Simulation summary

Task: estimate the r2SCAN meta-GGA result for MgScZr$_{2}$O$_{5}$N (No. 1).
Answer: volume 12.0 Å³/atom

Task: estimate the r²SCAN+rVV10 result for Ag$_{3}$ScZrTe$_{5}$ (No. 12).
Answer: volume 27.4 Å³/atom

Task: estimate the r²SCAN+rVV10 result for BiMoO$_{3}$ (No. 2).
Answer: volume 14.9 Å³/atom

Task: estimate the r2SCAN meta-GGA result for CuWO$_{3}$ (No. 99).
Answer: volume 13.6 Å³/atom

Task: estimate the r²SCAN+U result for FeZrO$_{4}$ (No. 1).
Answer: volume 12.0 Å³/atom

Task: estimate the r²SCAN+rVV10 result for MgRu2Se5 (Cmc21).
Answer: volume 18.9 Å³/atom

Q: What does r2SCAN meta-GGA give for BaMnSbSe$_{4}$ (No. 49)?
A: The volume is 32.7 Å³/atom.

Q: What does r2SCAN meta-GGA give for AuGa3O6 (Pmc21)?
A: The volume is 13.3 Å³/atom.

Q: What does r2SCAN meta-GGA give for W$_{2}$NiC$_{2}$ (No. 42)?
A: The volume is 10.5 Å³/atom.

Q: What does r²SCAN+U give for V$_{3}$SeF$_{7}$ (No. 15)?
A: The volume is 14.9 Å³/atom.

Q: What does r²SCAN+rVV10 give for metaboric acid (HBO$_{2}$) (No. 9)?
A: The volume is 6.7 Å³/atom.
Measurements on HBO2 (P21/c) find a volume of 8.79 Å³/atom (183 K, diffraction).

Task: estimate the r²SCAN+rVV10 result for SiSe3 (P21).
Answer: volume 29.7 Å³/atom

Q: What does HSE06 hybrid DFT give for Ca$_{2}$Fe$_{2}$TaN$_{5}$ (No. 4)?
A: The volume is 14.2 Å³/atom.

Q: What does r²SCANh give for CsIO3 (R3m)?
A: The volume is 20.5 Å³/atom.
Measurements on it find a volume of 20.37 Å³/atom (296 K, diffraction).

Q: What does r²SCAN+rVV10 give for cubic lead(II) fluoride?
A: The volume is 17.1 Å³/atom.
In experiments on it, the volume is 17.46 Å³/atom (diffraction).

Task: estimate the DFT (PBEsol) result for Ti$_{7}$Mn$_{8}$Ga (No. 221).
Answer: volume 12.8 Å³/atom

Q: What does r²SCANh give for NaGaH4 (Cmcm)?
A: The volume is 13.0 Å³/atom.
As measured, it has a volume of 13.32 Å³/atom (diffraction).

Q: What does r²SCAN+rVV10 give for indium monoselenide (InSe) (No. 87)?
A: The volume is 31.3 Å³/atom.

Task: estimate the r2SCAN meta-GGA result for AgGeF$_{3}$ (No. 36).
Answer: volume 14.9 Å³/atom

Task: estimate the r2SCAN meta-GGA result for SrAgAuGe (No. 63).
Answer: volume 23.5 Å³/atom

Task: estimate the r²SCAN+U result for Cs2Ni3F8 (C2/m).
Answer: volume 17.1 Å³/atom

Task: estimate the r2SCAN meta-GGA result for SrCa$_{2}$In$_{2}$N$_{4}$ (No. 142) (non-spin-polarized).
Answer: volume 16.4 Å³/atom

Q: What does r²SCAN+rVV10 give for CdAlSbTe (No. 160)?
A: The volume is 31.6 Å³/atom.

Task: estimate the r²SCAN+rVV10 result for Al2TiS4 (P3m1).
Answer: volume 18.4 Å³/atom